Calculated properties

Within GW (G0W0@PBEsol), rutile PbO2 (biaxially strained by -1.2% in the (100) plane) (remark: doubtful: the step to a band edge, which was taken from another method's bands, may not hold here) is found to have a calculated minimum direct energy gap of 0.444 eV.
Within PBEsol, Cd2InPN4 in Pmn2_1 is found to have a calculated minimum direct energy gap of 0.291 eV.
Within sX-LDA, YLuSi2O7 in C2 is found to have a calculated minimum direct energy gap of 6.228 eV.
YTaO4 in I-4m2 was studied in SCAN, where its calculated minimum direct energy gap equals 3.510 eV. In the lab, YTaO4 (C2/c) shows an optical gap of 5.0 eV (single crystal, absorption edge from Tauc plots of polarized transmittance).
CdZn2S3 in I-4m2 (+1.5% biaxial strain in the (001) plane) was studied in GW (G0W0@PBE), where its calculated minimum direct energy gap equals 2.615 eV.
Within AM05, Mo3WO12 in P1 (+3% biaxial strain in the (001) plane) is found to have a calculated minimum direct energy gap of 1.544 eV.
Within PBEsol, LiNbO3-type ZnTiO3 in R3c (biaxially strained by -1.5% in the (0001) plane) is found to have a calculated minimum direct energy gap of 2.879 eV. When unstrained ZnTiO3 (R-3) is measured, the band gap is 3.06 eV.
Within r²SCAN0, RbLiWO4 in I-4 is found to have a calculated minimum direct energy gap of 7.569 eV.
TlScF6 in R-3 (+2.4% uniaxial strain parallel to [0001]) was studied in HSE06, where its calculated minimum direct energy gap equals 6.248 eV.
Within HSE12s, SnSi3 in R-3m (under biaxial strain of +3% in the (0001) plane, other dimensions fixed) is found to have a calculated minimum direct energy gap of 0.551 eV, an E_strain of 24.41 meV/atom and a mean biaxial stress (tension positive) of 5.215 GPa.
Within HSE06, ferroelectric LiTaO3 in R3c (+3% uniaxial strain parallel to [0001]) is found to have a calculated minimum direct energy gap of 4.854 eV. Experiment gives unstrained LiTaO3 (R3c) a smallest direct gap of 4.9 eV (298 K).
Within TPSSh, Rb2Li2SeTe in P4mm is found to have a calculated minimum direct energy gap of 3.147 eV.